First-principles data

compound  symmetry  system  observed  method  remark  result
TiNb2  No. 164  -  -  r2SCAN  -  rigidity modulus 34 GPa; elastic modulus (E) 95 GPa
Zr7Ti2O9  No. 189  -  -  r2SCAN+U, with independent particles  -  extinction coefficient κ of the film at a wavelength of 365 nm 2.63; refractive index n of the film at 365 nm 2.01
HoCuO3  No. 62  -  -  r2SCAN+U  -  enthalpy of formation -2.3 eV atom⁻¹
CuBe2AlTe4  No. 82  -  -  DD-RSH-CAM with spin-orbit coupling  -  calculated Eg 2.4 eV
TaW2O7F2  C2  -  -  r2SCAN  -  enthalpy of formation -2.7 eV atom⁻¹
beta-Si3N4  -  -  bulk modulus 234 GPa (β)  r2SCAN  -  K0 255 GPa
Lu2WO6  No. 13  -  volume 11.96 Å³/atom (300 K, diffraction)  r2SCAN  -  mean atomic volume 12 Å^3/atom
ScSi2  No. 63  -  -  r2SCAN  -  calculated Eg 0.0 eV
Cs2NaAs3O9  No. 198  -  -  r2SCAN  -  ion-clamped dielectric constant (r²SCAN) 2.51
NiCuGa4  P4/mmm  -  -  r2SCAN  -  net magnetization 0.0 μ_B/atom
tetragonal PdS  -  temperature: 600, bands: hse06, carriers: electrons, doping: 19  -  r2SCAN's bands fitted to HSE06's (with spin-orbit coupling)  -  SOC-included HSE06 gap of the input bands 0.87 eV
rock salt LaP  No. 225  -  density 5.18 g/cm³ (cubic, theoretical density)  HSE06  -  calculated minimum direct band gap 0.50 eV; density ρ 5.09 g/cm3; E_compound − E_competing phases -221 meV atom⁻¹
Y2Cu3Zn8Ga6  No. 166  -  -  PBEsol  -  calculated Eg 0.0 eV
Hf2C  No. 166  -  -  r2SCAN  -  enthalpy of formation -0.7 eV atom⁻¹
Li2Ti2NiPdIn2  No. 115  -  -  r2SCAN  -  enthalpy of formation -0.4 eV atom⁻¹
Mg(BF4)2  No. 164  -  -  r2SCAN, of the electrons alone, at long wavelengths  -  birefringence 0.002; RI 1.335
RaZrO3  No. 221  -  -  r2SCAN  -  ion-clamped dielectric constant (r²SCAN) 4.56
ilmenite NiTiO3  -  start: r²SCAN  -  spin-polarised G0W0 from r2SCAN (with r2SCAN+U's spin-orbit coupling added)  -  Eg (r²SCAN+G₀W₀+SOC) 3.70 eV; energy separation between spin-up and spin-down conduction band minima from single-shot GW on r2SCAN with SOC 0.00 eV; E(lowest empty d) − E_CBM (G₀W₀/r²SCAN + SOC) 0.00 eV
CaPrMgFeO6  No. 4  (100) surface  -  r2SCAN  4f levels left out  IP 5.8 eV
ScAl4Ti5N10  No. 156  -  -  r2SCAN  -  K0 243 GPa
ZnV4O11  No. 12  (10-1) surface  -  r2SCAN  -  surface energy γ 0.4 J/m^2
ZnBe2Se2S  No. 44  (100) surface  -  r2SCAN  -  surface energy γ 0.5 J/m^2
Ba4O3  No. 166  -  -  r2SCAN+rVV10  -  density ρ 5.50 g/cm3; E_compound − E_competing phases 44 meV atom⁻¹; cohesive energy (E_coh) 4.88 eV atom⁻¹; density of states at the Fermi level 0.40 per eV per atom
CaCo2Zn2  No. 139  (102) surface  -  r2SCAN  perhaps lowered by a distortion  surface energy γ 1.1 J/m^2